Q: What does r²SCAN+rVV10 give for olivine-type BeAl₂O₄?
A: The density is 3.72 g/cm³, the energy above competing phases is -16 meV/atom and the cohesive energy is 6.54 eV/atom.
When BeAl2O4 (Pnma) is measured, the density is 3.69 g/cm³ (theoretical density).

Task: estimate the HSEsol result for GaAl3As4 (space group P-43m).
Answer: electronic permittivity 8.82, lowest optical vibration at Γ 90 cm⁻¹ and highest vibration at Γ, with the longitudinal shift 403 cm⁻¹

Q: What does r2SCAN give for Hf₄PdAg (space group P4/mmm)?
A: The magnetic moment is 0.00 μB/atom.

Q: What does r2SCAN give for NaCl-type ScC?
A: The magnetic moment is 0.00 μB/atom.

Task: estimate the r²SCAN, averaged at 300 K, over all directions result for stronadelphite (Sr₅(PO₄)₃F).
Answer: mean hole mass 12.45 mₑ

Task: estimate the r2SCAN result for spinel CdAl₂S₄.
Answer: volume 19.5 Å³/atom
Measurements on CdAl2S4 (I-4) find a volume of 22.82 Å³/atom (diffraction).

Task: estimate the r2SCAN result for ZrGa2-type TiAl₂.
Answer: resistivity at 300 K 16.2 μΩ cm

Q: What does r2SCAN give for the (211) ZnSnAsP surface (space group I2₁2₁2₁)?
A: The surface energy is 0.74 J/m2.

Q: What does r2SCAN give for Nd2RuC4 (space group Ibam)?
A: The width of the hyperbolic range of photon energy is 0.04 eV, the chroma C* is 2, the lightness L* is 71, the redness a* is -1, the yellowness b* is 2 and the least plasma energy over polarisations is 1.41 eV.

Task: estimate the HSE06 result for La₂AgP₂O (space group C2/m).
Answer: magnetic moment 0.00 μB/atom

Q: What does r2SCAN give for Hf2TaGe2 (space group P4/mbm)?
A: The width of the hyperbolic range of photon energy is 0.00 eV, the chroma C* is 3, the lightness L* is 73.3, the redness a* is 0.00, the yellowness b* is 3 and the least plasma energy over polarisations is 3.48 eV.

Task: estimate the r2SCAN result for Sr3GaN3 (space group P63/m).
Answer: density 4.64 g/cm³, energy above competing phases -30 meV/atom and cohesive energy 4.03 eV/atom
When it is measured, the density is 4.616 g/cm³ (hexagonal, 235 K, X-ray density).

Task: estimate the r2SCAN result for Sr₃Rh₂O₇ (space group I4/mmm).
Answer: volume 13.1 Å³/atom

Q: What does Meep, on r²SCAN with the gap of HSE06 give for LiInSi₂O₆ clinopyroxene?
A: The efficiency of a flat lens's zone at 633 nm is 11.9 %.

Task: estimate the r²SCAN+rVV10 result for the (100) CaZrV₂O₈ surface (space group I4̄m2).
Answer: ionization potential 7.68 eV

Task: estimate the r²SCAN+rVV10 result for the (001) stannite Cu₂HgSiTe₄ surface (space group I4̄2m).
Answer: ionization potential 4.77 eV

Task: estimate the r²SCAN+rVV10 result for antifluorite Mg2Ge (space group Fm-3m).
Answer: magnetic moment 0.00 μB/atom

Q: What does HSE06 give for SbO(PO₄) (space group C2/c)?
A: The volume is 12.5 Å³/atom.
In experiments on SbO(PO4) (C2/c), the volume is 12.35 Å³/atom (diffraction).

Q: What does r2SCAN give for cubic Laves phase GdNi₂?
A: The bulk modulus is 125 GPa.

Task: estimate the r²SCAN with the gap of HSE06, with independent particles result for antifluorite Mg₂Sn.
Answer: film's extinction coefficient k at 365 nm 4.41 and film's refractive index n at 365 nm 2.52

Task: estimate the Meep, on r²SCAN+U with the gap of HSE06 result for CrTiO₄(SO₄) (space group P1).
Answer: wire-grid extinction ratio at 365 nm 2.5 dB and wire-grid transmittance at 365 nm 91 %

Task: estimate the r2SCAN result for Y3CuAl3Si2 (space group P-62m).
Answer: magnetic moment 0.00 μB/atom

Task: estimate the strained cells' stresses (r²SCAN) result for Y₂TeSe₂ (space group Immm).
Answer: longitudinal modulus, as AMSET was given it 74 GPa

Task: estimate the r2SCAN result for Mn2CoB2 (space group P4/mbm).
Answer: density 6.97 g/cm³, energy above competing phases 9 meV/atom, cohesive energy 5.12 eV/atom and states at Fermi level 0.34 per eV per atom